Within DFT-HSE06, AgAs2(001) surface (P21/c) (slab thickness = 11.5 Å) is found to have a calculated band gap of 0.00 eV.
Within optB88-vdW, SnSi6C (P3m1) (remark: doubtful) is found to have a density of states within about 0.4 eV of the Fermi level of 0.150 states/eV per atom.
A B_i^× center in TaNb6C3N4 (Cm) (42-atom simulation cell, with respect to the elemental phases) was studied in DFT-HSE06 (remark: doubtful: it includes the strain energy of another functional's geometry), where its formation energy equals -2.44 eV.
Within PET-OMAD-S (machine-learned potential), Ta2TiSiC4 (P3m1) is found to have a lowest optical phonon at the zone centre (negative if imaginary) of 63.70 cm⁻¹.
A neutral Si vacancy in NpAu2Si2 (I4/mmm) (25-atom cell, from the pure elements) was studied in DFT-HSE06 (remark: doubtful: it includes the strain energy of another functional's geometry), where its formation energy equals 1.25 eV.
Within rMS-RPBEl, BaMgAu(10-10) surface (P-62m) (slab thickness = 14.0 Å) is found to have a calculated band gap of 0.00 eV.
A B_Co^× center (4-fold site) in Co5B2Si (Fmmm) (32-site supercell) was studied in DFT-PBEsol (remark: doubtful: it relaxed to a cell whose proportions differ from the given one's by over 8%), where its density of states within about 0.4 eV of the Fermi level equals 0.857 states/eV per atom, its spin polarisation near the Fermi level equals -12.29 %, its net spin moment of the cell equals 3.892 μB and its largest spin moment on one atom equals 0.799 μB.
Within DFT-r2SCAN, a Nb_Mo center in MoP (molybdenum monophosphide) (P3m1) (1/18 substitution) is found to have a substitution energy of -0.64 eV.
Within r2SCAN+rVV10, an Au_Pb center (next to 4 S and 2 Se) in Pb2SSe (P4mm) (12.5% Au-doped) is found to have a calculated widest gap near the Fermi level of 0.345 eV and a calculated gap between filled and empty levels of 0.000 eV. Measurements on undoped PbS0.5Se0.5 (alloy, Fm-3m) find a band gap of 0.33 eV (300 K).
An As_S^× center in a sheet of SiAsS (36-site supercell) was studied in DFT-r2SCAN, where its net spin moment of the cell equals 1 μB and its largest spin moment on one atom equals 0.362 μB.
Within LC-ωPBE, Fr2MnCl4 (I4/mmm) is found to have a calculated widest gap near the Fermi level of 10.11 eV, a calculated gap between filled and empty levels of 10.11 eV and a largest spin moment on one atom of 4.609 μB.
Within rMS-RPBEl, Pb5SSe3Te(100) surface (I4mm) (slab thickness = 8.7 Å) is found to have a calculated smallest direct gap of 1.226 eV.
Within DFT-r2SCAN, a Bi_Te center (site 4 of 4) in Cd3Zn5S4Te4 (P3m1) (1/12 substitution) is found to have a substitution energy of 1.84 eV.
A Ge_As center in HfTiAsP (P-3m1) (1/8 substitution) was studied in PET-OMat-S (machine-learned potential), where its substitution energy equals 0.96 eV.
Within DFT-r2SCAN, Y2Rh2In(010) surface (Immm) (slab thickness = 5.8 Å) is found to have a density of states within about 0.2 eV of the Fermi level of 0.688 states/eV per atom.
Within DFT-PBEsol, a Se_S center (site 2 of 2) in Y6SbP2S3 (P-1) (1/9 substitution) is found to have a substitution energy of 0.42 eV.
In2Al3O8 (C2/m) was studied in DFT-PBEsol, where its density of states within about 0.4 eV of the Fermi level equals 0.544 states/eV per atom.
IrPt8 (I4/mmm) was studied in vdW-DF2, where its density of states within about 0.2 eV of the Fermi level equals 1.820 states/eV per atom.
Ti2ZrMoS8 (C2/m) was studied in DFT-r2SCAN, where its net magnetic moment equals 0.17 μB per atom.
Within DFT-r2SCAN, a Pd_Cu center in YScAgCu (P4mm) (1/8 substitution) is found to have a density of states within about 0.4 eV of the Fermi level of 0.716 states/eV per atom.
Within DFT-r2SCAN, a V_K^× center in K2Pb2O3 (I213) (28-atom simulation cell, with respect to the elemental phases) is found to have a formation energy of 3.42 eV.
Within DFT-PBEsol, CrIr2Rh(100) surface (I-4m2) (slab thickness = 5.6 Å) is found to have a surface energy of 3.22 J/m².
A P_i^× center in In7GaP4As4 (R3m) (48-atom simulation cell, with respect to the elemental phases) was studied in TM (remark: doubtful: it includes the strain energy of another functional's geometry), where its formation energy equals 2.18 eV.
A neutral Ti vacancy (14-fold site) in Ti3W (Cmcm) (32-atom cell) was studied in DFT-HSE06, where its density of states within about 0.4 eV of the Fermi level equals 0.945 states/eV per atom.